Mo2SSe2Te (space group Cm), +2.4% uniaxial strain along [001]; r²SCAN+D3(BJ); mean atomic volume: 21 Å^3/atom
Mn2PtNi5 (space group P4/mmm); PBEsol; E$_f$: -0.1 eV per atom
PbSnZn$_2$ (space group Pm, no. 6); PBE; crystal density: 8.196 g/cc; ⟨d$_{NN}$⟩: 2.797 Å; cell parameter a: 4.165 Å; lattice parameter b: 4.176 Å; unit-cell parameter c: 5.679 Å; interaxial angle β in the conventional cell: 110.5 degrees
Ag$_3$BrI$_2$ (space group P$\bar{3}$m1, no. 164); PBE (remark: doubtful); hole effective mass (harmonic mean over directions): 0.473 mₑ
bridgmanite (MgSiO3) (space group Pnma), at 2.5 GPa; PET-OMat-S (machine-learned potential); mean atomic volume: 8 Å^3/atom; vs experiment: MgSiO3 (Pnma) at ambient pressure: volume = 8.12 Å³/atom (diffraction)
O$_3$Ti$_2$ (space group R$\bar{3}$m, no. 166); LDA (remark: doubtful: it relaxed to a cell whose proportions differ from the given one's by over 8%); E$_f$: -2.6 eV per atom; vs experiment: O3Ti2 (R-3c): formation enthalpy = -1520.8 kJ/mol (298 K)
IrPt2NiSi4 (space group Pm), -3% biaxial strain in the (001) plane; PET-OMat-S (machine-learned potential); strain energy E$_s$: 26.70 meV atom⁻¹; mean in-plane stress σ$_∥$ (positive = tensile): -10.22 GPa
GeMgTl (space group P6$_3$mc, no. 186); PET-MAD-S 1.6 (machine-learned potential) (remark: without LO-TO splitting); top zone-centre optical mode: 253 cm-1
cubic perovskite F$_3$KNi, +1.6% biaxial strain in the (001) plane, other dimensions held; PBEsol (remark: doubtful); softest optical mode frequency at q = 0 (negative if unstable): 129.7 cm-1
ZrTiO4 (space group P2/c), +2.4% biaxial strain in the (001) plane, other dimensions held; PBEsol; ⟨d$_{NN}$⟩: 1.991 Å; smallest first-neighbour distance of zirconium: 2.089 Å; maximum first-shell Zr–neighbour separation r$_{max}$: 2.124 Å
MgO$_2$Pt (space group R$\bar{3}$m, no. 166); PET-OMat-S (machine-learned potential); mean atomic volume: 11 Å^3/atom
F$_6$NaRb$_2$Sc (space group Fm$\bar{3}$m, no. 225); optB86b-vdW; calculated VBM–CBM gap: 7.1 eV
NbSi$_4$TaTi$_2$ (space group Pmmm, no. 47), at 2.5 GPa; PBE; calculated VBM–CBM gap: 0.0 eV
N$_2$NbZr (space group I4$_1$/amd, no. 141), +2% biaxial strain in the (001) plane; PET-OMAD-S (machine-learned potential); mean atomic volume: 11 Å^3/atom
Al$_2$GaInO$_6$ (space group R3, no. 146), +3% biaxial strain in the (0001) plane, other dimensions held; HSE06; calculated VBM–CBM gap: 4.0 eV
MoSi2-type Hf2Cu (space group I4/mmm); PBE; mean atomic volume: 19 Å^3/atom; vs experiment: volume = 18.64 Å³/atom (diffraction)